First-principles data

Within AM05, AgNiY2 in Amm2, #38 is found to have a volume per atom of 21.6 Å³ per atom.

Within PBEsol+D3, calcium magnesium silicide in F-43m, #216 is found to have a volume per atom of 24.3 Å³ per atom. As measured, CaMgSi (Pnma) has a volume of 22.68 Å³/atom (100 K, diffraction).

Within r²SCAN, K2MgS4Sn in I-42m, #121 is found to have a volume per atom of 25.1 Å³ per atom.

ordered In0.75Al0.25P in I-42m, #121 (-0.8% (100) biaxial strain) was studied in PET-OMAD-S (machine-learned potential), where its volume per atom equals 23.9 Å³ per atom.

copper zinc tin sulphide in I-4, #82 was studied in vdW-DF2, where its volume per atom equals 22.3 Å³ per atom. When it is measured, the volume is 20.02 Å³/atom (293 K, diffraction).

Al4CS4 in Cmc21, #36 was studied in LDA, where its volume per atom equals 19.2 Å³ per atom.

B2O6SnTi in R-3, #148 (+1.6% (11-20) biaxial strain) was studied in r²SCAN, where its volume per atom equals 11.4 Å³ per atom.

BeMgCd2Te4 in P-42m (+1.6% biaxial strain in the (001) plane) was studied in PET-OMAD-S (machine-learned potential), where its volume per atom equals 30.9 Å³ per atom.

Within r²SCAN+D4, ordered Mg0.25Cd0.5Zn0.25Te in R3m, #160 is found to have a volume per atom of 32.8 Å³ per atom.

Al9CuTi2 in P-3m1, #164 was studied in r²SCAN, where its volume per atom equals 15.3 Å³ per atom.

AuCNiY2 in P4/mmm, #123 was studied in r²SCAN+rVV10, where its volume per atom equals 18.1 Å³ per atom.

AlFe3Ge2 in Cmmm, #65 was studied in HISS (remark: doubtful), where its volume per atom equals 15.5 Å³ per atom.

VNb2C2 in Immm was studied in MACE-MPA-0 (machine-learned potential), where its volume per atom equals 12.2 Å³ per atom.

CoIr3Sb4Te4 in R3, #146 was studied in HSE06, where its volume per atom equals 21.5 Å³ per atom.

CuNb2Pt in C2/m, #12 was studied in r²SCAN+rVV10, where its volume per atom equals 15.4 Å³ per atom.

CdMgO3Zn in Cm, #8 was studied in r²SCAN, where its volume per atom equals 13.1 Å³ per atom.

Within HISS+SOC, BiCsF6Rb2 in R3, #146 is found to have a volume per atom of 23.6 Å³ per atom.

Within r²SCAN+D3(BJ), beryllium telluride in P-3m1, #164 is found to have a volume per atom of 23.4 Å³ per atom.

AsLaRu2Si in I4mm, #107 (+1% (001) biaxial strain) was studied in r²SCAN, where its volume per atom equals 18.4 Å³ per atom.

Within r²SCAN, Ba3Al2MoO9 in P-3m1 (at 6 GPa) is found to have a volume per atom of 11.9 Å³ per atom.

Cu2HfP2 in P-3m1 was studied in r²SCAN, where its volume per atom equals 15.2 Å³ per atom.

Pb7Se6Te in R3m, #160 was studied in MACE-MPA-0 (machine-learned potential), where its volume per atom equals 40.2 Å³ per atom.

Within mBEEF, AgAl2Cu2 in Cm, #8 is found to have a volume per atom of 13.7 Å³ per atom.

Within PET-MAD-S 1.6 (machine-learned potential), In3As2Sb in Imm2 is found to have a volume per atom of 30.5 Å³ per atom.

ordered In0.75Al0.25P0.75Sb0.25 in Cm, #8 was studied in LDA, where its volume per atom equals 25.5 Å³ per atom.

Sb4Se4Br3Cl in Cm was studied in rVV10, where its volume per atom equals 30.2 Å³ per atom.

Within GGA-PBEsol, Ga2Pd2Sc in P-3m1, #164 is found to have a volume per atom of 17.3 Å³ per atom.

Within r²SCAN, SSc2 in P4/nmm, #129 is found to have a volume per atom of 20.5 Å³ per atom.

Within GGA-PBEsol, AgKSe4TaTl in I222, #23 is found to have a volume per atom of 26.2 Å³ per atom.

Within LDA, ordered ZnS0.25Se0.5Te0.25 in I-42m, #121 (uniaxially strained by -2% along [001]) is found to have a volume per atom of 22.1 Å³ per atom.

Within GGA-PBEsol, MgO6Zn5 in P3m1, #156 is found to have a volume per atom of 11.8 Å³ per atom.

Ga5N3P2 in R-3m, #166 was studied in HSE06, where its volume per atom equals 12.0 Å³ per atom.